{"formula": "tetragonal CaAgZnSi2", "sg": "I-4m2, No. 119", "case": "V_{Ag} (q = 0), 25-atom cell", "xc": "r²SCAN-L", "DOS within ~0.4 eV of EF [states/eV per atom]": 0.236}
{"formula": "CsCl-type YIn", "case": "Hf_{Y}, 1 in 16", "xc": "r²SCAN", "DOS within ~0.4 eV of EF [states/eV per atom]": 0.575}
{"formula": "trigonal LiBaInCl6", "sg": "P312, No. 149", "case": "Se_{Cl}, 16.7% Se", "xc": "TPSSh", "remark": "doubtful", "calculated widest gap in the density of states around EF [eV]": 1.797}
{"formula": "rhombohedral Ba2BiTaO6", "case": "Ta_{Bi} (q = 0), 40-atom cell", "xc": "HSE06", "calculated widest gap in the density of states around EF [eV]": 2.314, "calculated HOMO-LUMO energy gap ΔEHL [eV]": 0.394, "net spin magnetic moment per cell [μ_B]": 2, "maximum local spin moment [μ_B]": 1.199, "expt.": "Ba2BiTaO6 (R-3): band gap = 3.2 eV (film, 40 nm, optical absorption)"}
{"formula": "cubic AgAl", "sg": "Fd-3m, No. 227", "case": "(0 0 1)-oriented surface, 8.0 Å film", "xc": "LDA", "work function [eV]": 4.60}
{"formula": "cubic YCu3O4", "sg": "Pm-3n, No. 223", "case": "P_{O}, 1 in 16", "xc": "AM05", "DOS within ~0.4 eV of EF [states/eV per atom]": 0.394}
{"formula": "Ba2CuP2O8", "case": "slab cut parallel to the (001) plane, about 13 Å thick", "xc": "HSE06", "remark": "not the ground state", "calculated band gap Eg [eV]": 3.67}
{"formula": "tetragonal Au6CuIn2", "sg": "P42/mnm, No. 136", "case": "(0 0 1)-oriented surface, 8.0 Å film", "xc": "PET-OMat-S (machine-learned potential)", "E_surf [J/m²]": 0.82}
{"formula": "cubic TiFeNiAl", "sg": "F-43m, No. 216", "case": "V_{Al} (q = 0), 32-atom cell, from the pure elements", "xc": "MS-PBEl", "remark": "doubtful: it includes the strain energy of another functional's geometry", "defect formation energy [eV]": 4.16}
{"formula": "tetragonal Ti4CuGa5", "sg": "P4/m, No. 83", "case": "(1 1 0)-oriented surface, 17.5 Å film", "xc": "HSE06", "DOS within ~0.2 eV of EF [states/eV per atom]": 0.426}
{"formula": "Sc3RhCo2", "sg": "P4/mmm", "xc": "GGA-PBEsol", "stiffness matrix element C33 [GPa]": 233.7, "stiffness matrix element C44 [GPa]": 57.22, "maximum local spin moment [μ_B]": 0.321, "Poisson's ratio (Hill)": 0.302, "speed of sound (longitudinal, polycrystalline) [km s⁻¹]": 5.791, "transverse sound velocity vt of the polycrystalline aggregate [km s⁻¹]": 3.085}
{"formula": "Rh3In4", "sg": "R-3m", "case": "(10-11) surface, 11.5 Å film", "xc": "SCAN+rVV10", "DOS within ~0.2 eV of EF [states/eV per atom]": 0.596}
{"formula": "Hf3MnN", "sg": "Cmcm", "xc": "GGA-PBEsol", "E_form [eV per atom]": -0.84}
{"formula": "Sc2Zr2N3", "case": "(001) film, about 11 Å thick (on the ordered crystal's own axes), with Sn for the outermost Zr", "xc": "r²SCAN", "work function [eV]": 3.22}
{"formula": "SnPtO4", "case": "Ge_{Sn} in a sheet, 16.7% Ge", "xc": "HSE06", "calculated widest gap in the density of states around EF [eV]": 3.817, "calculated HOMO-LUMO energy gap ΔEHL [eV]": 3.817}
{"formula": "rhombohedral InCr3VTe8", "sg": "R3m, No. 160", "case": "Vac_{Te} (q = 0) (next to 2 Cr, 1 In and 1 V), 26-atom cell", "xc": "HSE12", "net spin magnetic moment per cell [μ_B]": 20.19, "maximum local spin moment [μ_B]": 3.559}
{"formula": "tetragonal W2FeB2", "sg": "P4/mbm, No. 127", "xc": "HISS", "DOS within ~0.4 eV of EF [states/eV per atom]": 0.297, "degree of spin polarisation around EF [%]": 22.47, "maximum local spin moment [μ_B]": 2.689}
{"formula": "tetragonal Sn5BiSb4", "sg": "I4/mmm, No. 139", "xc": "r²SCAN+D3(BJ)", "E_form [eV per atom]": 0.03}
{"formula": "Mg3Y2Au4", "case": "slab cut parallel to the (10-10) plane, about 8 Å thick (on the ordered crystal's own axes), with Ag for the outermost Au", "xc": "HSE06", "calculated band gap Eg [eV]": 0.00}
{"formula": "FePt2Au", "sg": "P4/mmm", "xc": "EAM (force field)", "remark": "doubtful: it relaxed to a cell whose proportions differ from the given one's by over 8%", "VRH shear modulus G [GPa]": 47.27, "E_VRH [GPa]": 132.3, "stiffness matrix element C11 [GPa]": 314.7, "stiffness matrix element C12 [GPa]": 185.2, "stiffness matrix element C13 [GPa]": 204.4, "stiffness matrix element C33 [GPa]": 212.8}
{"formula": "monoclinic Ga6N2P3As", "sg": "Cm, No. 8", "xc": "GGA-PBEsol", "E_form [eV per atom]": -0.29}
{"formula": "rhombohedral ordered Hf0.5Ti0.5N", "sg": "R-3m, No. 166", "case": "(11-20)-oriented surface, 7.7 Å film", "xc": "r²SCAN", "E_surf [J/m²]": 2.96}
{"formula": "ordered Ge0.4Si0.6C", "case": "P_{Si} (site 2 of 3) in a sheet, 1 in 12", "xc": "r²SCAN", "length of lattice vector a [Å]": 2.899, "unit cell dimension b [Å]": 2.946, "vertical height h between the lowest and highest atoms [Å]": 10.70, "average of the 4 shortest interatomic distances from the doping site [Å]": 1.766, "ΔA_atom/A_atom [%]": -0.738}
{"formula": "orthorhombic La2Pt3AgGe4", "sg": "C222, No. 21", "xc": "r²SCAN+SOC", "DOS within ~0.4 eV of EF [states/eV per atom]": 0.431}